At the r2SCAN meta-GGA level, a (311)-oriented surface of PtMn$_{3}$ [Pm-3m] (6.5 Å thick) shows a theoretical band-gap energy of 0.00 eV. Measurements on bulk PtMn3 (cubic L1_2, Pm-3m) find a band gap of 0 eV (metallic, no gap).
At the HISS level, a nanosheet of Sn$_{3}$S$_{5}$Se [P31m] (layer number N = 1) shows a theoretical band-gap energy of 2.60 eV.
According to HSE06 hybrid DFT, a (010) film of PdNiSn (about 9 Å thick (on the ordered crystal's own axes), with Ag for the outermost Pd) has a theoretical band-gap energy of 0.00 eV.
According to HSE06 hybrid DFT, a (001)-oriented surface of PuCs$_{2}$O$_{2}$Cl$_{4}$ [C2/m] (5.9 Å thick) has a theoretical band-gap energy of 2.92 eV.
At the HISS level, CoIr$_{8}$ [I4/mmm] shows a theoretical band-gap energy of 0.00 eV.
According to HISS, a (001)-oriented surface of Zn$_{4}$Au$_{2}$Zr$_{3}$ [C2/m] (7.0 Å thick) has a theoretical band-gap energy of 0.00 eV.
At the HISS level, alpha-Sn shows a theoretical band-gap energy of 0.00 eV. In experiments on it, the band gap is 0.0 eV (α (gray tin), zero-gap).
At the HSE06 hybrid DFT level, a (10-10)-oriented surface of GaZnIr [P-62m] (14.4 Å thick) shows a theoretical band-gap energy of 0.00 eV.